Calculated properties

At the rSCAN level, Li2BeSiO4 (Pc) (+2.25% uniaxial strain along [010]) shows a calculated energy gap of 6.7 eV. According to DFT (PBE), monoclinic LiLa$_{2}$RuO$_{6}$ (P2$_{1}$/c) (remark: not the ground state) has a volume per atom of 13 Å3/atom. Experimentally, LiLa2RuO6 (P21/c) has a volume of 12.20 Å³/atom (diffraction). According to r2SCAN meta-GGA, cubic CuSO$_{4}$ (copper sulfate) (F$\bar{4}$3m) (1.5 GPa) has a total magnetic moment per atom of 0.2 μB per atom. According to DFT (PBEsol), hexagonal CaPt$_{5}$ (P6/mmm) ((11$\bar{2}$0)-plane biaxial strain: +1%) has a strain perpendicular to the (11$\bar{2}$0) plane of -0.837 %.